| Compound | Symmetry | System | Theory | Remark | Result | lab value |
|---|---|---|---|---|---|---|
| alpha-tin monoxide | P4/nmm | nanosheet, 1 layer | LDA | - | energy of cleavage 0.52 J/m2 | - |
| PbCdTe2 | R3m | - | PBE+D3(BJ) | - | a-axis lattice constant 4.534 angstrom; lattice parameter c 24.98 angstrom; calculated density 6.437 g/cc; mean NN distance 2.885 angstrom; average interlayer spacing 8.328 angstrom | - |
| GeBiSbTe4 | R3m | - | LDA | doubtful: the gap is so narrow that the bands may be inverted | electron effective mass m* 0.12 m_0 | - |
| IKO4 | I41/a | neutral V_{I}, 24-atom cell, from the pure elements | GGA-PBE | doubtful | formation energy E_f 2.14 eV | - |
| CrSi2-type tantalum digermanide | - | (0001) facet, 9.0 Å film | GGA-PBEsol | - | calculated energy band gap 0.00 eV | bulk TaGe2 (C40, P6222): band gap = 0 eV (a metal, no gap) |
| rock-salt lanthanum arsenide | - | - | GGA-PBEsol | - | electronic density of states near the Fermi level (within about 0.4 eV) 0.172 states/eV per atom | - |
| germanium monosulfide | - | neutral V_{Ge} in a sheet, 32-atom cell | r²SCAN | doubtful | ionization potential 5.53 eV | - |
| Ge4SSe2Te | - | nanosheet | HSE06@PBE | - | calculated energy band gap 1.47 eV | - |
| ordered Ge0.25Si0.75O2 | Cmmm | Sb_{Si} (site 1 of 2), 1 in 6 | HSE | doubtful | net spin magnetization integrated over the cell 0.000 μ_B; maximum local spin moment 0.000 μ_B | - |
| molybdenum diphosphide | C2/m | - | LDA | doubtful: it includes the strain energy of another functional's geometry | E_form -0.62 eV per atom | - |
| ordered Ga1.5Al0.5O3 | R3 | - | PBEsol+D3(BJ) | - | calculated energy band gap 3.33 eV | Ga1.5Al0.5O3 (alloy, monoclinic beta, C2/m): band gap = 5.15 eV (film, XPS energy loss onset) |
| S4SeSn2Te3Zr2 | - | nanosheet | WC | doubtful | work function Φ 5.46 eV | - |